Computed values

When In₆As₅Sb (No. 156) (-4.5% equibiaxial strain in (112̄0)) is calculated with DFT (LDA), the energy relative to the unstrained cell is 39.30 meV/atom and the mean in-plane stress, positive in tension is -4.957 GPa. When ZrPdTe₄ (No. 164) is calculated with rev-vdW-DF2, the density is 7.119 g/cm³, the mean distance to the nearest neighbour is 2.805 Å, the lattice constant a is 3.996 Å, the lattice constant c is 11.94 Å and the mean distance from the Zr site to its 6 nearest neighbours is 2.918 Å. When Au2In (P63/mmc) is calculated with PET-OMat-S (machine-learned potential), the formation energy is -0.1 eV/atom. When CdHgTe₂ (No. 156) is calculated with PET-OMAD-S (machine-learned potential), the volume is 34 Å³/atom. We ran PET-OMAD-S (machine-learned potential) on TaNbSb₂ (No. 8) and found that its formation energy is -0.1 eV/atom. When cristobalite-like germanium diselenide (No. 122) is calculated with PET-OMat-S (machine-learned potential), the volume is 30 Å³/atom. When TiTaO₄ (No. 65) is calculated with revPBE, the magnetic moment is 0.1 μB/atom. When LuPd₂ (No. 139) is calculated with DFT-PBE, the volume is 19 Å³/atom. We ran DFT-PBEsol on Be7HgSe6Te2 (Amm2) and found that its density is 5.322 g/cm³, its mean distance to the nearest neighbour is 2.267 Å, its lattice constant a is 3.779 Å, its lattice constant b is 15.13 Å, its lattice constant c is 10.84 Å and its mean distance from the Be site to its 4 nearest neighbours is 2.293 Å. When CsLaAu₄O₈ (No. 82) is calculated with PBE+D3, the electron effective mass is 1.53 m_e. We ran PBE+rVV10L on Ba₂TiTaO₆ (No. 123) (-1% equibiaxial strain in (001)) and found that its density of states within about 0.2 eV of the Fermi level is 0.232 states/eV per atom, its energy relative to the unstrained cell is 3.341 meV/atom and its mean in-plane stress, positive in tension is -3.837 GPa. We ran DFT-PBE on fluorite CdF2 (Fm-3m) and found that its density is 6.081 g/cm³, its mean distance to the nearest neighbour is 2.372 Å, its lattice constant a is 5.477 Å and its mean distance from the Cd site to its 8 nearest neighbours is 2.372 Å. Measurements on it find a density of 6.33 g/cm³ (298 K) and a = 5.39 Å (cF12). We ran PET-OMat-S+D3(BJ) (machine-learned potential) on GaAl₅As₆ (No. 25) (+1.5% equibiaxial strain in (001)) and found that its volume is 23 Å³/atom. We ran SevenNet-l3i5 (machine-learned potential) on Lu₂SiGe (No. 31) and found that its formation energy is -0.8 eV/atom. When Tl₂ZnVF₇ (No. 46) is calculated with PBE+U, the formation energy is -2.6 eV/atom. We ran rSCAN on MnPd₂Sb (No. 123) (ferromagnetic) and found that its volume is 17 Å³/atom. In experiments on MnPd2Sb (Fm-3m), the volume is 16.57 Å³/atom (diffraction). We ran DFT-PBEsol on CaMnFeP2 (I-4m2) (+2% biaxial strain in the (001) plane) and found that its lattice constant a is 3.899 Å, its lattice constant c is 9.490 Å, its density is 4.898 g/cm³, its mean distance to the nearest neighbour is 2.379 Å, its shortest distance from P to its first shell of neighbours is 2.207 Å and its longest distance from P to its first shell of neighbours is 2.207 Å. We ran CHGNet 0.3.0 (machine-learned potential) on zinc-blende cadmium telluride and found that its shear modulus (Hill average) is 2.57 GPa, its Young's modulus (Hill average) is 7.48 GPa, its Poisson's ratio (Hill average) is 0.455, its longitudinal speed of sound in a polycrystal is 2.379 km/s, its transverse speed of sound in a polycrystal is 0.686 km/s and its elastic Debye temperature is 70.22 K. As measured, it has a shear modulus of 14.2 GPa, a Young's modulus of 36.5 GPa (polycrystal, 298 K, hot-pressed Irtran), a Poisson's ratio of 0.4, a longitudinal speed of sound of 3.4 km/s (zincblende, 300 K), a transverse speed of sound of 1.7 km/s (zincblende, 300 K) and a Debye temperature of 163 K (zinc blende, from elastic constants). When TaVN₂ (No. 38) (-0.8% equibiaxial strain in (001)) is calculated with DFT-PBE, the density of states within about 0.2 eV of the Fermi level is 0.108 states/eV per atom, the energy relative to the unstrained cell is 3.118 meV/atom and the mean in-plane stress, positive in tension is -6.150 GPa. When InGaY₂N₄ (No. 111) is calculated with PET-OMAD-S+D3(BJ) (machine-learned potential), the volume is 15 Å³/atom. We ran DFT-PBEsol on Cd₄HgTe₅ (No. 44) (+0.5% [100] uniaxial strain) and found that its electron effective mass is 0.03 m_e. When MnFeAs (No. 189) is calculated with WC, the density of states within about 0.2 eV of the Fermi level is 0.567 states/eV per atom, the spin polarisation near the Fermi level is -65.76 % and the largest spin moment on one atom is 2.856 μB. In experiments on MnFeAs (Cu2Sb type, P4/nmm), the ordered moment is 3.6 μB (for Mn, M(II) site, mainly Mn). We ran DFT-PBEsol on NaSnN (No. 186) (-2% [0001] uniaxial strain) and found that its static dielectric constant is 13. When NbV3O8 (C2/m) is calculated with DFT-PBEsol, the formation energy is -2.5 eV/atom. We ran PW91 on CsKCrF₆ (No. 216) and found that its magnetic moment is 0.2 μB/atom. We ran DFT (LDA) on La2S3 (Pnma) (+1.5% biaxial strain in the (001) plane) and found that its energy relative to the unstrained cell is 4.287 meV/atom and its mean in-plane stress, positive in tension is 2.108 GPa. When ScCu₂InO₄ (No. 164) (+1% equibiaxial strain in (0001)) is calculated with DFT-r2SCAN, the lowest optical phonon at the zone centre (negative if imaginary) is 43.23 cm⁻¹. When triiron aluminide (No. 194) (under 12 GPa) is calculated with DFT-PBEsol (remark: doubtful), the density of states within about 0.2 eV of the Fermi level is 0.878 states/eV per atom and the spin polarisation near the Fermi level is 9.66 %. We ran CHGNet 0.3.0+D3(BJ) (machine-learned potential) on CdI2-type magnesium iodide (+1.2% equibiaxial strain in (0001)) (remark: without LO-TO splitting) and found that its highest zone-center phonon is 108 cm-1. We ran DFT (LDA) on HfMo₄CN₄ (No. 44) and found that its density of states within about 0.2 eV of the Fermi level is 0.513 states/eV per atom. We ran MACE-MPA-0 (machine-learned potential) on vacancy-ordered double perovskite rubidium hexabromoplatinate (No. 225) (in the Rb₂SeBr₆ lattice) and found that its shear modulus (Hill average) is 6.23 GPa, its Young's modulus (Hill average) is 15.84 GPa, its elastic constant C11 is 23.11 GPa, its elastic constant C12 is 5.77 GPa, its elastic constant C44 is 4.98 GPa and its Poisson's ratio (Hill average) is 0.271. When Ga₃P₂As (No. 156) is calculated with PBE+D3, the electron effective mass is 0.11 m_e.